First-principles data

Within WC, Ti3Nb3Pd2 [R32, No. 155] is found to have a calculated energy band gap of 0.0 eV.
Within HISS, SrMnZnSb [P4/nmm] (remark: not the ground state; doubtful: it relaxed to a cell whose proportions differ from the given one's by over 8%) is found to have a calculated energy band gap of 0.0 eV.
ZrSnS2Se2 [Cm, No. 8] was studied in r²SCAN+D3(BJ), where its calculated energy band gap equals 0.0 eV.
Within HSE06, Mg2ZrGeN4 [P2/m, No. 10] (on the lattice of Mg2ZrSnN4) is found to have a calculated energy band gap of 1.2 eV.
Within BLYP, ordered CdTe0.75Se0.25 [P-43m, No. 215] (+1.6% biaxial strain in the (001) plane) is found to have a calculated energy band gap of 0.4 eV.
Within r²SCAN+D3(BJ), mercury dichloride (HgCl2) [Fm-3m, No. 225] is found to have a calculated energy band gap of 0.3 eV. In experiments on HgCl2 (Pnma), the optical gap is 4.45 eV (300 K, optical absorption edge).
Within PBEsol, SrCa2NP [P4/mmm, No. 123] is found to have a calculated energy band gap of 0.3 eV.
Within PBEsol+DMFT, Sc3Ru2Ga [P4/mmm, No. 123] is found to have a calculated energy band gap of 0.0 eV.